First-principles data

Formula  Space group  Case  Theory  Remark  Result  measured
TiPdAu  I4mm  -3% uniaxial strain along [110]  HSE06  -  electronic density of states near the Fermi level (within about 0.2 eV) 0.312 states/eV per atom; mean magnitude of the group velocity on the Fermi surface 5.657 10⁵ m/s  -
ZnCdSe2  R3m  -  PBEsol  -  Voigt–Reuss–Hill shear modulus 19.57 GPa; Young's modulus E in the Hill approximation 52.69 GPa; elastic constant C11 86.17 GPa; elastic constant C12 41.32 GPa; elastic constant C13 39.22 GPa  -
B1 YN  -  -1% biaxial strain in the (111) plane  LDA  -  mean atomic volume 13.8 Å³ per atom  unstrained YN (Fm-3m): volume = 14.50 Å³/atom (diffraction)
HfZrSe10  Amm2  -3.6% biaxial strain in the (001) plane  optPBE-vdW  -  mean atomic volume 25.9 Å³ per atom  -
Y5P4Sb  R-3m  -1.5% biaxial strain in the (10-10) plane  r2SCAN  -  strain along the (10-10) plane normal 1.030 %  -
NiSn4  P3121  -  HSE06  -  mean atomic volume 22.7 Å³ per atom  -
C2H6Br5SeTa  Cmc2_1  +1.6% biaxial strain in the (100) plane, other dimensions held  HSE06+D3(BJ)  -  calculated minimum vertical band gap 2.966 eV; direction-averaged hole mass mh (harmonic mean) 2.232 m0; strain-induced change in total energy 0.709 meV/atom; half-trace of the in-plane stress tensor (compression negative) 0.359 GPa  -
Nb4Mn3Fe  Pmmm  -  PET-OMat-S (machine-learned potential)  -  K0 193 GPa  -
HfTiTe4  P2/m  -  r2SCAN+D3(BJ)  -  ΔHf -0.89 eV atom⁻¹  -
InCrO2  C2/m  +1.5% biaxial strain in the (010) plane  PBEsol+DMFT  -  largest long-lived d-shell local moment in the paramagnetic state 2.929 μB; largest instantaneous d-shell magnetic moment 3.072 μB  -
TlSbF6  R-3  -  SevenNet-l3i5 (machine-learned potential)  -  elastic constant C44 4.36 GPa; Poisson's ratio (Voigt–Reuss–Hill average) 0.300; polycrystalline longitudinal elastic wave velocity vl 1.981 km/s; shear sound speed (polycrystalline) 1.059 km/s; Debye temperature from elastic constants 134.2 K  -
Zr3TiSb4  P3m1  -  LDA+SOC  -  electronic density of states near the Fermi level (within about 0.2 eV) 0.491 states/eV per atom  -
Sc2AuAl  P4/mmm  -  vdW-DF3-opt1  -  mean atomic volume 19.2 Å³ per atom  -
MnAl5  P-62m  -  SevenNet-0 (machine-learned potential)  without LO-TO splitting  highest Γ-point phonon frequency 327 cm^-1  -
CrFe2Rh  I4/mmm  -  PBEsol+SOC  doubtful  electronic density of states near the Fermi level (within about 0.2 eV) 1.240 states/eV per atom; largest local magnetic moment (spin contribution) 2.100 μB; max. abs. orbital moment on a single atom 0.051 μB  -
L12 VPt3  -  -  LDA (VWN)  -  electronic density of states near the Fermi level (within about 0.2 eV) 1.085 states/eV per atom; spin polarization near the Fermi level 73.98 %; largest local magnetic moment (spin contribution) 1.317 μB  VPt3 (phase not stated): ordered moment = 1 μB (for V, 1.7 K, atomically ordered)